BeZn3Se4 (space group P-4m2) / DFT-PBEsol (remark: without LO-TO splitting) / highest phonon wavenumber at q = 0 (without LO–TO splitting): 506 1/cm
tetragonal strontium iron sulfide (SrFe2S4) (space group #87) / DFT-PBEsol (remark: without LO-TO splitting) / highest phonon wavenumber at q = 0 (without LO–TO splitting): 434 1/cm
monoclinic Sc2NbSiO7 (space group #8) / DFT (r2SCAN) (remark: without LO-TO splitting) / highest phonon wavenumber at q = 0 (without LO–TO splitting): 1007 1/cm
ilmenite-type ZnGeO3 (space group R-3), -2.4% biaxial strain in the (0001) plane / DFT (r2SCAN) (remark: without LO-TO splitting) / highest phonon wavenumber at q = 0 (without LO–TO splitting): 737 1/cm
cubic Mn-Rh-Al compound MnRh2Al (space group #225) / PET-OMat-S (machine-learned potential) (remark: without LO-TO splitting) / highest phonon wavenumber at q = 0 (without LO–TO splitting): 295 1/cm
Fr2AsOCl4F (space group I4mm), -0.8% uniaxial strain along [001] / HSEsol (remark: without LO-TO splitting) / highest phonon wavenumber at q = 0 (without LO–TO splitting): 871 1/cm
rhombohedral Hg4SSe2Te (space group #160) / DFT (r2SCAN) (remark: without LO-TO splitting) / highest phonon wavenumber at q = 0 (without LO–TO splitting): 246 1/cm
rock-salt TiC (space group #225), under uniaxial strain of -1% in the [111] direction / hybrid DFT (HSE06) (remark: without LO-TO splitting) / highest phonon wavenumber at q = 0 (without LO–TO splitting): 536 1/cm
tetragonal Cs2SeI4 (space group #139), +2.4% (001) biaxial strain / optB88-vdW (remark: without LO-TO splitting) / highest phonon wavenumber at q = 0 (without LO–TO splitting): 138 1/cm
zinc-blende CuO, under uniaxial strain of -1.2% in the [110] direction / DFT (LDA) (remark: without LO-TO splitting) / highest phonon wavenumber at q = 0 (without LO–TO splitting): 389 1/cm [experiment: unstrained CuO (monoclinic (tenorite), C2/c): highest zone-centre phonon = 625 cm⁻¹ (powder, 300 K, Raman spectroscopy)]
trigonal barium zinc nitride (BaZn2N2) (space group #164) / PET-OMAD-S (machine-learned potential) (remark: without LO-TO splitting) / highest phonon wavenumber at q = 0 (without LO–TO splitting): 455 1/cm
tetragonal barium hafnium oxide (Ba4Hf3O10) (space group #139), at 8 GPa / DFT-PBEsol (remark: without LO-TO splitting) / highest phonon wavenumber at q = 0 (without LO–TO splitting): 763 1/cm
Si6CSn2Ge3 (space group C2), -0.8% biaxial strain in the (001) plane / SevenNet-0 (machine-learned potential) (remark: without LO-TO splitting) / highest phonon wavenumber at q = 0 (without LO–TO splitting): 577 1/cm
triclinic NaSeO4 (space group #2) / DFT (r2SCAN) (remark: without LO-TO splitting) / highest phonon wavenumber at q = 0 (without LO–TO splitting): 962 1/cm
NiCu2Al (space group F-43m) / DFT-PBEsol (remark: without LO-TO splitting) / highest phonon wavenumber at q = 0 (without LO–TO splitting): 315 1/cm
rhombohedral nickel rhodium fluoride (NiRhF6) (space group #148) / DFT-PBEsol (remark: without LO-TO splitting) / highest phonon wavenumber at q = 0 (without LO–TO splitting): 559 1/cm
ThSi2-type YSi2 (space group I41/amd), +3% uniaxial strain along [100] / hybrid DFT (HSE06) (remark: without LO-TO splitting) / highest phonon wavenumber at q = 0 (without LO–TO splitting): 437 1/cm
orthorhombic Zr4CN3 (space group #65) / DFT (r2SCAN) (remark: without LO-TO splitting) / highest phonon wavenumber at q = 0 (without LO–TO splitting): 604 1/cm
tetragonal V-Ta-Ir compound V2TaIr (space group #131) / PET-MAD-S 1.6 (machine-learned potential) (remark: without LO-TO splitting) / highest phonon wavenumber at q = 0 (without LO–TO splitting): 281 1/cm
tetragonal gold aluminum sulfide (AuAlS2) (space group #140), using the InAlS2 cell parameters / DFT-PBEsol (remark: without LO-TO splitting) / highest phonon wavenumber at q = 0 (without LO–TO splitting): 465 1/cm
rhombohedral La2SbTe (space group #166) / DFT-PBEsol (remark: without LO-TO splitting) / highest phonon wavenumber at q = 0 (without LO–TO splitting): 152 1/cm
tetragonal Bi2O2Se (space group #139), +3% (100) biaxial strain / HISS (remark: without LO-TO splitting) / highest phonon wavenumber at q = 0 (without LO–TO splitting): 438 1/cm
orthorhombic InAlBAs3 (space group #31) / DFT (r2SCAN) (remark: without LO-TO splitting) / highest phonon wavenumber at q = 0 (without LO–TO splitting): 591 1/cm
BaS2 (space group Immm) / DFT (r2SCAN) (remark: without LO-TO splitting) / highest phonon wavenumber at q = 0 (without LO–TO splitting): 487 1/cm [experiment: BaS2 (C2/c): highest zone-centre phonon = 474 cm⁻¹ (nanostructure, Raman)]
trigonal Sn2GeSe3 (space group #156), -0.8% (11-20) biaxial strain / SOGGA11 (remark: doubtful: differences from other cells or methods may come from unequal k-meshes, smearings or other settings; without LO-TO splitting) / highest phonon wavenumber at q = 0 (without LO–TO splitting): 184 1/cm
monoclinic Ba2BiTaO6 / DFT (r2SCAN) (remark: without LO-TO splitting) / highest phonon wavenumber at q = 0 (without LO–TO splitting): 774 1/cm
trigonal Cd2MgSTe2 (space group #156) / DFT (r2SCAN) (remark: without LO-TO splitting) / highest phonon wavenumber at q = 0 (without LO–TO splitting): 286 1/cm
cubic barium tungsten fluoride (BaWF6) (space group #225) / PET-MAD-S 1.6 (machine-learned potential) (remark: without LO-TO splitting) / highest phonon wavenumber at q = 0 (without LO–TO splitting): 647 1/cm
monoclinic barium lanthanum tantalum oxide (Ba2LaTaO6) (space group #12) / DFT-PBEsol (remark: without LO-TO splitting) / highest phonon wavenumber at q = 0 (without LO–TO splitting): 773 1/cm
orthorhombic AlB4N3P2 (space group #44) / DFT-PBEsol (remark: without LO-TO splitting) / highest phonon wavenumber at q = 0 (without LO–TO splitting): 965 1/cm
trigonal magnesium mercury zinc sulfide (MgHgZnS3) (space group #156) / DFT-PBEsol (remark: without LO-TO splitting) / highest phonon wavenumber at q = 0 (without LO–TO splitting): 361 1/cm
orthorhombic Nb-Cu-Ag compound Nb6Cu3Ag (space group #38), -2.25% (010) biaxial strain / DFT (r2SCAN) (remark: without LO-TO splitting) / highest phonon wavenumber at q = 0 (without LO–TO splitting): 263 1/cm